DFT-LDA run on ordered In0.5Ga0.5N in #160 finished: theoretical smallest direct gap = 0.269 eV; vs observed: In0.5Ga0.5N (alloy, wurtzite, P63mc): band gap = 1.75 eV (film, 295 K, optical absorption)
PET-OMAD-S (machine-learned potential) run on MoB2 in #194 finished: elastic constant C44 = 207.3 GPa, Poisson's ratio (Hill average) = 0.204, longitudinal speed of sound in a polycrystal = 8.783 km/s, transverse speed of sound in a polycrystal = 5.355 km/s, elastic Debye temperature = 836.9 K; vs observed: MoB2 (phase not stated): Debye temperature = 534 K (calorimetric, low temperature, acoustic modes only convention, low-temperature heat capacity)
DFT (PBEsol) run on orthorhombic FeS2, -1.5% strain applied along the [001] axis finished: longest distance from Fe to its first shell of neighbours = 2.202 Å, mean transverse strain = 0.368 %
WC run on CaMg2Sb2 in P-3m1, -1.5% biaxial strain in the (0001) plane, other dimensions held finished: hole mass (harmonic mean over directions) = 0.221 m_e
r2SCAN meta-GGA run on HfZr2CN2 in #164 finished: density of states within about 0.2 eV of the Fermi level = 0.270 states/eV per atom, shear modulus (Hill average) = 172.5 GPa, Young's modulus (Hill average) = 420.2 GPa, elastic constant C11 = 476.3 GPa, elastic constant C12 = 128.5 GPa, elastic constant C13 = 145.9 GPa
DFT (PBEsol) run on rhombohedral BaTiO3, +1.5% strain applied along the [0001] axis (remark: without LO-TO splitting) finished: top optical phonon = 529 cm-1; vs observed: unstrained BaTiO3 (R3m): highest zone-centre phonon = 522 cm⁻¹ (single crystal, Raman scattering)
MS2 run on A15 V3Ge finished: density of states within about 0.2 eV of the Fermi level = 1.321 states/eV per atom
PET-OMAD-S (machine-learned potential) run on A15 V3Sb in Pm-3n finished: shear modulus (Hill average) = 84.56 GPa, Young's modulus (Hill average) = 218.9 GPa, elastic constant C11 = 317.1 GPa, elastic constant C12 = 107.4 GPa, elastic constant C44 = 73.21 GPa, Poisson's ratio (Hill average) = 0.294
DFT (PBEsol) run on spinel-type Li2MoO4 finished: lowest optical phonon at the zone centre (negative if imaginary) = 123.5 cm⁻¹, mean electronic relative permittivity = 3.538, mean lattice thermal conductivity at 300 K = 1.986 W/(m K), mean lattice thermal conductivity at 300 K with a single isotope of each element = 2.026 W/(m K), long-wavelength refractive index (mean over directions) = 1.881, birefringence (extraordinary less ordinary index) = 0.000
PBEsol on HSE06 bands + SOC run on ZnO finished: electron mobility at 300 K (mean over directions) = 303.4 cm²/(V s), electron mobility at 300 K (in the basal plane) = 325.3 cm²/(V s), electron mobility at 300 K (along c) = 259.7 cm²/(V s), electron mobility at 300 K (in the strained plane, on average) = 325.3 cm²/(V s), electron mobility at 300 K (normal to the strained plane) = 259.7 cm²/(V s); vs observed: electron mobility = 200 cm²/(V s) (zincite, lattice mobility), electron mobility = 150 cm²/(V s) (wurtzite, single crystal, in the basal plane, 300 K, Hall mobility), electron mobility = 96 cm²/(V s) (hexagonal, single crystal, 6.6e+17 carriers per cm³, along c, Hall mobility, hydrothermal, n-type)
PET-OMAD-S (machine-learned potential) run on cubic BAs finished: Poisson's ratio (Hill average) = 0.183, longitudinal speed of sound in a polycrystal = 7.289 km/s, transverse speed of sound in a polycrystal = 4.542 km/s, elastic Debye temperature = 623.8 K; vs observed: Poisson's ratio = 0.22 (cubic), Debye temperature = 800 K (zincblende)
RPBE run on cubic ReO3, -2.25% strain applied along the [110] axis (remark: without LO-TO splitting) finished: top optical phonon = 704 cm-1
DFT (PBEsol) run on Zr2TiN in #194 finished: elastic constant C33 = 252.9 GPa, elastic constant C44 = 56.96 GPa, Poisson's ratio (Hill average) = 0.287, longitudinal speed of sound in a polycrystal = 6.142 km/s, transverse speed of sound in a polycrystal = 3.358 km/s, elastic Debye temperature = 439.3 K
DFT (PBE) run on B2 IrAl, under 5 GPa pressure finished: Poisson's ratio (Hill average) = 0.328, longitudinal speed of sound in a polycrystal = 5.322 km/s, transverse speed of sound in a polycrystal = 2.696 km/s, elastic Debye temperature = 378.3 K
DFT-LDA run on MoHfC2 in #164 finished: density of states within about 0.2 eV of the Fermi level = 0.389 states/eV per atom, mean Fermi velocity = 3.403 10⁵ m/s
PET-OMAD-S (machine-learned potential) run on Si4GeC3 in P-43m finished: energy of formation = 0.17 eV/atom